r²SCAN+D3(BJ) predicts that WSSe (space group R3m) has a theoretical smallest direct gap of 1.831 eV. Experiment gives WSSe (alloy, P63/mmc) an optical gap of 1.77 eV (1 layer, micro-photoluminescence peak). r²SCAN+rVV10 predicts that HfSSe (space group P6<sub>3</sub>mc) (+1.5% strain applied along the [1-100] axis) has a theoretical smallest direct gap of 1.797 eV. r²SCAN0 predicts that Sr<sub>3</sub>Mg<sub>2</sub>Cu<sub>2</sub>As<sub>4</sub> (space group P-3m1) has a theoretical smallest direct gap of 2.165 eV. r²SCAN+D3(BJ) predicts that C<sub>14</sub>H<sub>12</sub>Cl<sub>6</sub>Si<sub>2</sub> (space group P-1) ((001) biaxial strain, ε = +0.5%) has a theoretical smallest direct gap of 4.461 eV. HSE predicts that a two-dimensional (2D) nanosheet of Pb<sub>2</sub>SeTe has a theoretical smallest direct gap of 1.383 eV. r²SCAN50 predicts that Hg2Zn3Se4Te (space group R3m) has a theoretical smallest direct gap of 2.944 eV. mTASK predicts that KBe<sub>2</sub>F<sub>5</sub> (space group C2) (-0.5% strain applied along the [001] axis) has a theoretical smallest direct gap of 12.74 eV. B3PW91 gives SiS<sub>2</sub> (space group P4<sub>2</sub>/nmc) (keeping the GeS<sub>2</sub> lattice) a theoretical smallest direct gap of 3.214 eV. rVV10 predicts that Sb<sub>2</sub>AsS<sub>2</sub> (space group C2/m) ((001) biaxial strain, ε = +1.5%) (remark: doubtful: the gap is so narrow that the bands may be crossed or inverted) has a theoretical smallest direct gap of 0.162 eV. PBE0 predicts that C16H11N3 (space group P-1) (at 4 GPa) has a theoretical smallest direct gap of 2.924 eV. r²SCAN gives MgZn<sub>3</sub>O<sub>4</sub> (space group Pmc2<sub>1</sub>) (shear strain of +4.5% between the [010] and [001] directions) a theoretical smallest direct gap of 1.766 eV. Experimentally, MgZn3O4 (alloy, P63mc) has a band gap of 3.83 eV (film, optical absorption). SCAN0 gives AlSbSe (space group Cm) (keeping the InSbSe lattice) a theoretical smallest direct gap of 2.836 eV. r²SCAN+D3(BJ) predicts that C10H10Br6IN2P (space group C2/m) (at 1 GPa) has a theoretical smallest direct gap of 0.724 eV. HSE06+D3 gives C<sub>10</sub>H<sub>8</sub>I<sub>2</sub>N<sub>2</sub>Pt (space group C2/c) a theoretical smallest direct gap of 2.600 eV. GGA-PBEsol predicts that HgCd2S2Se (space group R3m) (on the lattice of HgZn2S2Se) has a theoretical smallest direct gap of 0.196 eV. HSE predicts that fergusonite LuNbO<sub>4</sub> (space group C2/c) (-2% strain applied along the [010] axis) has a theoretical smallest direct gap of 5.432 eV, a hole mass (harmonic mean over directions) of 1.694 m_e, an energy relative to the unstrained cell of 3.243 meV/atom and a uniaxial stress, positive in tension of -4.448 GPa. PBE0 gives MgHg3S2Se2 (space group R3m) a theoretical smallest direct gap of 1.096 eV. PBE0 gives MgSnCl6 (space group P312) a theoretical smallest direct gap of 3.941 eV. GW (G0W0 from HSE06) gives rutile (TiO<sub>2</sub>) a theoretical smallest direct gap of 3.634 eV. In experiments on TiO2 (P42/mnm), the smallest direct gap is 3.2 eV (rutile). HSE predicts that MgCd2Zn4Te7 (space group R3m) has a theoretical smallest direct gap of 1.766 eV. r²SCAN0 predicts that Na<sub>2</sub>O (space group Fd-3m) ((111) biaxial strain, ε = -1%) has a theoretical smallest direct gap of 3.212 eV, an energy relative to the unstrained cell of 0.571 meV/atom and a mean in-plane stress, positive in tension of -0.211 GPa. GGA-PBEsol predicts that Tl<sub>2</sub>GeClBr<sub>5</sub> (space group I4mm) has a theoretical smallest direct gap of 0.461 eV. WC predicts that PbSiN<sub>2</sub> (space group I-42d) (keeping the CaSiN<sub>2</sub> lattice) has a theoretical smallest direct gap of 0.961 eV. evGW0@r²SCAN predicts that PdSeBr (space group C2/m) has a theoretical smallest direct gap of 2.171 eV.